DFT results

Ba2CaUO6(010) slab (P2_1/c, #14), d_slab = 12.2 Å
functional: DFT-HSE06
electron affinity: 2.2 eV

GeS (P3m1, #156), atomically thin sheet, 1-layer
functional: DFT-HSE06
remark: doubtful
electron affinity: 3.9 eV
observed: GeS (Pnma): electron affinity = 4.11 eV (photoemission ionisation energy minus band gap)

MgPb3S3Se(010) slab (Cm, #8), d_slab = 10.2 Å
functional: r²SCAN+rVV10
electron affinity: 3.9 eV

Ti2RuNiSb2(110) slab (I-42d, #122), d_slab = 6.3 Å
functional: r²SCAN+rVV10
electron affinity: 4.2 eV